Computed values

Crystal & Symmetry & Method & Volume per atom [Å³ per atom] & lab value \\
\hline
Co2Ni3 & Immm & GGA-PBEsol & 10.4 & - \\
rock-salt ScSb & Fm-3m & GGA-PBE & 25.5 & volume 24.87 Å³/atom (diffraction) \\
calcium orthostannate & Pbam & GGA-PBEsol & 12.9 & volume 13.02 Å³/atom (diffraction) \\
HfZr3S8 & C222 & GFN1-xTB (tight binding) & 24.2 & - \\
gallium telluride & R3m & rev-vdW-DF2 & 30.7 & GaTe (C2/m): volume 29.94 Å³/atom (diffraction) \\
Cu$_3$In$_2$O$_6$Sc & C2/m & GGA-PBEsol & 13.3 & - \\
CaCO & I4mm & MACE-MPA-0 (machine-learned potential) & 14.5 & - \\
Ni$_3$Sb & Pmmn & GGA-PBEsol & 12.4 & volume 13.02 Å³/atom (diffraction) \\